Calculated properties

formula	space group	case	experiment	theory	result
CuSiAsS	R3m	-	-	r2SCAN	theoretical direct band gap 0.624 eV
tetragonal rutile tin dioxide	-	biaxially strained by -1% in the (100) plane	unstrained SnO2 (rutile, P42/mnm): band gap = 3.54 eV (298 K, direct)	PBEsol	theoretical direct band gap 1.038 eV
rhombohedral STeW	#160	biaxially strained by -1% in the (0001) plane	-	LDA	theoretical direct band gap 1.433 eV
stannite-type CdCu2GeTe4	-	under 1.5 GPa	-	HSE06	theoretical direct band gap 0.834 eV
2H-WS2	P63/mmc	+2% uniaxial strain along [1-100], other dimensions held	unstrained WS2 (P63/mmc): smallest direct gap = 1.98 eV (300 K, A exciton transition energy, exciton binding not added)	HSE06+D3(BJ)	theoretical direct band gap 2.096 eV
Ga2AlBN4	P-42m	+2.25% shear strain between [100] and [001]	-	HSE06	theoretical direct band gap 4.240 eV
rhombohedral Cd3Hg2SeTe4	#160	-	-	HISS	theoretical direct band gap 0.808 eV
rhombohedral Cd5Se4Te	#160	-	CdSe0.8Te0.2 (alloy, P63mc): band gap = 1.56 eV (film, optical absorption)	rSCAN	theoretical direct band gap 0.408 eV
orthorhombic lead thiosilicate	#40	-	-	HSE06	theoretical direct band gap 2.626 eV
tetragonal GeHgRb2Se4	#121	-	-	PBEsol	theoretical direct band gap 1.659 eV
Ga2S3	R-3	-	Ga2S3 (Cc): band gap = 3.2 eV	WC	theoretical direct band gap 0.595 eV
monoclinic N6Zn	#14	biaxially strained by +1.5% in the (100) plane	-	LDA	theoretical direct band gap 3.785 eV
orthorhombic Be2Cd2STe3	#25	-	-	HISS	theoretical direct band gap 2.273 eV; harmonic average of the effective mass of holes over crystal directions 0.335 m₀; shear modulus (VRH average) 25.23 GPa; Young's modulus (Voigt–Reuss–Hill average) 65.96 GPa; Poisson's ratio (Voigt–Reuss–Hill average) 0.307; longitudinal sound speed in the polycrystalline material 4.131 km/s
Ga5PAs3Sb	Imm2	-	-	HSE06	theoretical direct band gap 1.159 eV
rhombohedral As6BaCa8	#148	-	-	r2SCAN	theoretical direct band gap 1.996 eV
CsK2Cu3As2	R-3m	at 2 GPa	-	r2SCAN	theoretical direct band gap 1.111 eV